Computed values

1. NbTaN in P4/nmm, No. 129, uniaxial [110] strain of +1.6%: SevenNet-0 (machine-learned potential) volume 13.4 Å³/atom
2. CrAgSeTe in R3m, No. 160: PBEsol lowest optical phonon at the zone centre (negative if imaginary) 48.46 cm⁻¹
3. HgY2Se4 in P3m1, No. 156, pressure: 1.5 GPa: PBEsol lattice constant a 4.612 Å, lattice constant c 12.08 Å, density 5.181 g/cm³, mean distance to the nearest neighbour 2.617 Å, mean distance from the Hg site to its 4 nearest neighbours 2.717 Å
4. SnAgAu2 in Amm2, No. 38: PBEsol (remark: without LO-TO splitting) top optical phonon 163 cm-1
5. Cd3MgO4 in P-43m, No. 215: vdW-DF2 (remark: doubtful: it includes the strain energy of another functional's geometry) energy of formation -1.73 eV/atom
6. GeBi2Se2Te2 in I-4m2, No. 119, pressure: 2 GPa: PBE lattice constant a 5.967 Å, lattice constant c 11.97 Å, density 7.040 g/cm³, mean distance to the nearest neighbour 2.932 Å, shortest distance from Se to its first shell of neighbours 2.954 Å, longest distance from Se to its first shell of neighbours 2.984 Å
7. CsB2C6 in Amm2: PW91 (remark: doubtful: it includes the strain energy of another functional's geometry) energy of formation -0.11 eV/atom
8. ReMoS4, atomically thin sheet: r2SCAN work function 4.64 eV
9. MoZrN2 in R-3m, No. 166: PBEsol density of states within about 0.2 eV of the Fermi level 0.548 states/eV per atom, mean Fermi velocity 4.755 10⁵ m/s
10. anatase (titanium dioxide): PBEsol volume 11.3 Å³/atom; vs expt.: volume 11.36 Å³/atom (diffraction)
11. TiNbN2 in R3m, No. 160: PBE density of states within about 0.2 eV of the Fermi level 0.551 states/eV per atom, mean Fermi velocity 4.093 10⁵ m/s
12. Ba3HfTi2O9 in P4mm: PBE (remark: doubtful) hole mass (harmonic mean over directions) 1.206 m_e